crystal; space group; case; method; remark; heat of formation [eV per atom]; experiment
mullite-type Bi2Fe4O9; -; -; r2SCAN+U; -; -1.59; -
hafnium digermanide; No. 63; -; DFT-r2SCAN; -; -0.48; -
NiWO4; P2/c; -; r2SCAN+U; -; -1.94; formation enthalpy = -1130 kJ/mol (298 K, Kubaschewski's thermochemical tables)
β-gallium sesquioxide; No. 12; -; DFT-r2SCAN; -; -2.09; formation enthalpy = -1080 kJ/mol, or -2.24 eV/atom (298 K)
Sc3InN0.5C0.5; No. 221; configurationally random alloy; DFT-r2SCAN; -; -1.05; -
corundum-type diindium trioxide; No. 167; -; DFT-r2SCAN; -; -1.83; formation enthalpy = -925.92 kJ/mol (α, 298 K)
Pd2PtI6 (palladium platinum iodide); No. 12; -; r2SCAN+rVV10; -; -0.19; -
Ca2Ge0.75Si0.25O4; Pnma; random alloy; DFT-r2SCAN; -; -2.93; -
CrO2; Pnma; -; DFT-r2SCAN; -; -2.11; CrO2 (P42/mnm): formation enthalpy = -582.8 kJ/mol (298 K)
TiSe5 (titanium selenide); No. 63; -; r2SCAN+rVV10; -; -0.65; -
PuPS4; No. 2; -; r2SCAN+rVV10; -; -1.09; -
Gd0.5Y1.5O3; No. 206; configurationally random alloy; DFT-r2SCAN; -; -3.83; -
ZnSnP1.5Sb0.5; No. 122; configurationally random alloy; r2SCAN+rVV10; -; -0.19; -
LaBi0.767Te0.233; No. 225; configurationally random alloy; r2SCAN+rVV10; -; -1.45; -
Ba1.1Sr1.9V2O8; No. 166; configurationally random alloy; DFT-r2SCAN; The cell didn't keep the structure that is given, since the atoms of one kind of site moved 0.17 Å together, so its values are those of a distorted form; -3.12; -
EuAuAs; P63/mmc; -; DFT-r2SCAN; -; -1.06; -
Ba3VPO8; No. 166; configurationally random alloy; DFT-r2SCAN; -; -3.15; -
NbV3O8; Cm; -; r2SCAN+U; -; -2.62; -
ZrMn0.75V0.25P; No. 62; configurationally random alloy; DFT-r2SCAN; -; -1.11; -
Bi0.75Sc0.25FeO3; R3c; random alloy; r2SCAN+U; -; -1.82; -
CaLaRh; P3m1; -; r2SCAN+rVV10; -; -0.41; -
NaAl5Ti2O12 (sodium aluminum titanium oxide); No. 55; -; DFT-r2SCAN; -; -3.23; -
Cu3V1.5P0.5O8; No. 2; configurationally random alloy; DFT-r2SCAN; -; -1.70; -
Eu(NO3)(OH)2; No. 4; -; r2SCAN+rVV10; -; -1.49; -
W0.881Mo0.119S2; P63/mmc; random alloy; r2SCAN+rVV10; -; -0.93; -
HgS0.514Te0.486; No. 216; configurationally random alloy; r2SCAN+rVV10; -; -0.16; -
Zn0.5Pd0.5Cu; No. 221; configurationally random alloy; DFT-r2SCAN; The cell didn't keep the structure that is given, since its atoms lie 0.38 Å (rms) from their sites and it was strained by 12%, so its values are those of a distorted form; -0.19; -
VO2; P4/ncc; -; r2SCAN+U; -; -2.45; formation enthalpy = -717.56 kJ/mol, or -2.479 eV/atom (A (low-temperature), 298 K)
Sn5Te7; P-3m1; -; r2SCAN+rVV10; -; -0.24; -
full-Heusler Fe2VSi; -; -; DFT-r2SCAN; -; -0.36; -
Pt0.75Pd0.25S; P42/m; random alloy; DFT-r2SCAN; -; -0.50; -
Mg0.25Zn0.75Te; P63mc; random alloy; r2SCAN+rVV10; -; -0.64; -